Formula & Symmetry & Functional & Remark & Result & experimental value \\
\hline
Ba$_3$V$_2$O$_8$ (barium orthovanadate) & R$\bar{3}$m, #166 & SCAN & without LO-TO splitting & maximum zone-center phonon frequency (no LO-TO splitting) 877 cm^-1 & - \\
pyrochlore Y2Ti2O7 & Fd-3m & HSE06+D3 & - & bulk elastic modulus 216 GPa & bulk modulus = 204 GPa (high-pressure X-ray diffraction) \\